In2Ga5Sb7 (indium gallium antimonide) (R3m)
functional: AM05
remark: doubtful: it includes the strain energy of another functional's geometry
formation enthalpy: -0.10 eV/atom

Cu-Pb-Bi compound CuPbBi (F-43m), external pressure of 3 GPa
functional: r2SCAN
atomic volume: 24.6 Å³ per atom

ordered Hg0.5Mg0.5Se (Pmc21), (001) biaxial strain, ε = +1.2%
functional: PET-OMAD-S+D3(BJ) (machine-learned potential)
strain energy Es: 1.729 meV per atom
average in-plane normal stress (+ tensile, − compressive): 0.865 GPa

SrCaZnTe3 (strontium calcium zinc telluride) (Cmcm)
functional: HISS
atomic volume: 32.2 Å³ per atom

GaS (gallium sulfide) (C2/m)
functional: PET-MAD-S 1.6+D3(BJ) (machine-learned potential)
atomic volume: 21.6 Å³ per atom
measured: GaS (P63/mmc): volume 21.57 Å³/atom (diffraction)

As1 Au1 Se1 (Cm)
functional: TM
remark: doubtful: it includes the strain energy of another functional's geometry
formation enthalpy: 0.07 eV/atom

K3 S1 Sc3 Se2 Te3 (Cm)
functional: LDA
remark: doubtful
me*: 0.57 m₀

Cl1 Cs2 I3 Mg1 (Immm)
functional: HSE06
calculated VBM–CBM gap: 4.14 eV

CdZn2As2 (cadmium zinc arsenide) (R-3m)
functional: r2SCAN+rVV10+SOC
atomic volume: 21.4 Å³ per atom

Mg-La-Y compound MgLaY (Cmcm)
functional: PBEsol
min. optical phonon freq. at Γ (imag. as negative): 74.21 1/cm
EPC constant λ: 0.790
electron MFP at 300 K: 2.206 nm

Ti-Mo-Cu compound Ti3MoCu2 (P4/mmm)
functional: LDA
density of electronic states g(E) within roughly 0.4 eV on either side of the Fermi level: 1.117 states/eV per atom

AgCuGa2Se4 (silver copper gallium selenide) (I-4), external pressure of 4 GPa
functional: HSE06
calculated VBM–CBM gap: 1.52 eV